Simulation summary

orthorhombic Mo-Ir-Pt compound Mo₄Ir₃Pt [Fmm2, no. 42] by PBEsol+DMFT → largest long-lived d-shell local moment in the paramagnetic state 0.084 μ_B, highest instantaneous on-site magnetic moment of the d electrons 1.763 μ_B, quasiparticle mass enhancement factor m*/m_b 1.077
SrN6 [Fddd], at 7.5 GPa by r2SCAN+rVV10 → calculated lowest direct band-gap energy E_dir 3.975 eV
1T-PdSe2 [P-3m1], -2% uniaxial strain along [0001] by r2SCAN meta-GGA → frequency of the lowest Γ-point optical mode (negative values denote imaginary frequencies) 129.1 cm^-1
Mg2Ge4Te2SSe3 [Cm] by AK13 → calculated lowest direct band-gap energy E_dir 0.844 eV
tetragonal BaSrW₂O₈ (barium strontium tungsten oxide) [I4̄m2, no. 119] by HSE06 hybrid DFT → calculated lowest direct band-gap energy E_dir 6.221 eV
orthorhombic Mo₃AlGa₂Sb₃ (molybdenum aluminum gallium antimonide) [Fmm2, no. 42] by HSE06 hybrid DFT → V/N 17 Å³/atom
rhombohedral Nb-W-Cu-Al compound NbWCuAl₃ [R3m, no. 160] by GGA-PBEsol (remark: without LO-TO splitting) → highest Γ-point phonon frequency 566 cm^-1
tetragonal NaN₃ (sodium nitride) [I4/mcm, no. 140] by r2SCAN meta-GGA → frequency of the lowest Γ-point optical mode (negative values denote imaginary frequencies) 126.0 cm^-1, average high-frequency dielectric constant 2.704, long-wavelength index of refraction (isotropic average) 1.645, optical anisotropy Δn (n_e − n_o) -0.295; vs measured: NaN3 (R-3m): electronic permittivity 2.2, refractive index 1.52 (along c), size of the birefringence 0.36 (at 589 nm)
SrZrO3 [Pnma], +6.75% shear strain between [010] and [100] by r2SCAN+D3(BJ) → ΔE vs. the undeformed cell 18.56 meV per atom, shear stress σ_s 6.368 GPa
chalcopyrite CdGeAs2 [I-42d] by DFT-LDA → frequency of the lowest Γ-point optical mode (negative values denote imaginary frequencies) 44.33 cm^-1
γ-InSe [R3m, no. 160], uniaxial strain ε = -3% along [11̄00] by PBEsol+D3(BJ) → ΔE vs. the undeformed cell 4.391 meV per atom, uniaxial tensile stress (negative in compression) -1.651 GPa
monoclinic WTlOBr₄ [C2/m, no. 12], (100) plane strained biaxially by -0.8% by DFT-LDA → calculated band gap 0.0 eV
monoclinic CaWO₄ (calcium tungsten oxide) [P2/c, no. 13], (100) plane strained biaxially by -1.6% by GGA-PBEsol → V/N 12 Å³/atom; vs measured: unstrained CaWO4 (I41/a): volume 13.03 Å³/atom (diffraction)
tetragonal In-Zr-Pd compound InZrPd₂ [P4/mmm, no. 123] by GGA-PBEsol → V/N 18 Å³/atom
monoclinic ScPt₂Si₂ (scandium platinum silicide) [C2/m, no. 12] by r2SCAN meta-GGA → electron-phonon interaction constant lambda 0.344, electronic mean free path at room temperature 9.723 nm
orthorhombic TiMo₂TaSi₄ (titanium molybdenum tantalum silicide) [Pmm2, no. 25] by r2SCAN meta-GGA → unit-cell parameter a 3.115 Å, b-axis length 7.965 Å, c-axis lattice parameter 4.785 Å, crystallographic density D_x 7.457 g/cc, nearest-neighbor distance averaged over all atoms 2.591 Å, distance from silicon to the closest atom in its first coordination shell 2.562 Å
rhombohedral Sr₂Cu₃Ge (strontium copper germanide) [R3̄m, no. 166] by MACE-MPA-0 (machine-learned potential) → incompressibility 44 GPa
orthorhombic Y₃NbO₇ (yttrium niobium oxide) [Cmcm, no. 63] by GGA-PBEsol → calculated band gap 2.9 eV
trigonal La₃LuO₆ (lanthanum lutetium oxide) [P3m1, no. 156], uniaxial strain ε = +1.2% along [0001] by GGA-PBEsol → ΔE vs. the undeformed cell 0.676 meV per atom, uniaxial tensile stress (negative in compression) 1.202 GPa
body-centered cubic V, uniaxial strain ε = -1.5% along [111] by r2SCAN meta-GGA → unit-cell parameter a 2.981 Å, crystallographic density D_x 6.386 g/cc, nearest-neighbor distance averaged over all atoms 2.543 Å, distance from vanadium to the closest atom in its first coordination shell 2.543 Å, maximum distance from V to its first-shell neighbors 2.595 Å, average lateral strain 0.738 %; vs measured: unstrained V (bcc, Im-3m): a = 3.023 Å (298 K, X-ray diffraction), density 5.96 g/cm³ (293 K)
orthorhombic SiCN₂ [Pmn2₁, no. 31] by AM05 → calculated band gap 1.5 eV
RbAlS2 [Ama2] by SG4 → V/N 31 Å³/atom
tetragonal Y-Sc-Ag compound YScAg [I4mm, no. 107] by AM05 → density of states N(E) averaged over approximately E_F ± 0.2 eV 1.730 states/eV per atom, ⟨v_F⟩ 1.892 10⁵ m/s
YZnGa [P63mc], at 4 GPa by DFT-LDA → V/N 18 Å³/atom